[PBE] Hf4C3N (R-3m), -0.5% biaxial strain in the (0001) plane: mean atomic volume = 12.3 A^3/atom
[PBEsol] RuNi3Ge2Si2 (Pm): mean atomic volume = 12.8 A^3/atom
[PET-OMat-S (machine-learned potential)] Hf2VC3 (I4/mmm): mean atomic volume = 11.5 A^3/atom
[PET-OMAD-S (machine-learned potential)] monoclinic AgCu2Al3O6 (C2/m, monoclinic), -1% (001) biaxial strain: mean atomic volume = 10.2 A^3/atom
[PBE] GaAlO3 (Cm), -2% biaxial strain in the (100) plane: mean atomic volume = 10.1 A^3/atom
[LDA] CdI2-type SnSe2, at 8 GPa: mean atomic volume = 21.4 A^3/atom; vs measured: SnSe2 (P-3m1) at ambient pressure: volume = 25.74 Å³/atom (diffraction)
[PBE] BaSrTa2O6 (Amm2): mean atomic volume = 13.7 A^3/atom
[PET-OMat-S (machine-learned potential)] ZrNb3 (Cmmm), -1.2% biaxial strain in the (001) plane: mean atomic volume = 19.2 A^3/atom
[PBE] tetragonal LaHgAl3 (I4mm, tetragonal): mean atomic volume = 22.1 A^3/atom
[PBEsol] orthorhombic Ba2SnTiO6 (Amm2, orthorhombic), +1.5% uniaxial deformation along [010]: mean atomic volume = 13.7 A^3/atom
[GFN1-xTB (tight binding)] 4H-SiC, +2% uniaxial deformation along [11-20]: mean atomic volume = 11.4 A^3/atom; vs measured: unstrained SiC (27-layer polytype, R3m): volume = 10.34 Å³/atom (diffraction)
[SevenNet-0 (machine-learned potential)] tetragonal NiCuAl2 (P4/mmm, tetragonal) (remark: doubtful: it relaxed to a cell whose proportions differ from the given one's by over 8%): mean atomic volume = 12.8 A^3/atom